Calculated properties

Calculations on Li2H6PtO6 [P-3] with B1WC yield a theoretical E_gap of 4.4 eV.
Calculations on zincblende indium mononitride with DFT-HSE06 yield a theoretical E_gap of 0.5 eV. In experiments on InN (F-43m), the band gap is 0.61 eV (zincblende, direct).
With PBE0, we obtain for Al5N2PAs2 [R3m] (at 2 GPa) a theoretical E_gap of 0.6 eV.
Calculations on wolframite-type scandium orthoniobate with evGW0@r²SCAN yield a theoretical E_gap of 5.6 eV. When ScNbO4 (P2/c) is measured, the band gap is 4.8 eV (monoclinic wolframite-type, powder, UV-vis diffuse reflectance).
Calculations on GaCo2Ge [Fm-3m] (+3% biaxial strain in the (001) plane) with WC yield a theoretical E_gap of 0.0 eV.
With MS2, we obtain for SnZr3STe7 [P3m1] a theoretical E_gap of 0.0 eV.
With DFT (LDA), we obtain for MgPt4Ba [F-43m] a theoretical E_gap of 0.0 eV.
Calculations on silver aluminium diselenide (AgAlSe2) [P3m1] (-1% biaxial strain in the (0001) plane) with DFT-HSE06 yield a theoretical E_gap of 1.8 eV. As measured, unstrained AgAlSe2 (I-42d) has a band gap of 2.55 eV.
Calculations on D022 VAl3 [I4/mmm] (+0.5% biaxial strain in the (110) plane) with PBEsol+DMFT yield a theoretical E_gap of 0.0 eV.
Calculations on Nb4W2C5Si [P3m1] with DFT-r2SCAN yield a theoretical E_gap of 0.0 eV.
Calculations on Al2SbBi [P-4m2] with EV93 yield a theoretical E_gap of 0.8 eV.
With DFT-r2SCAN, we obtain for Rh8PdPt [P4/m] a theoretical E_gap of 0.0 eV.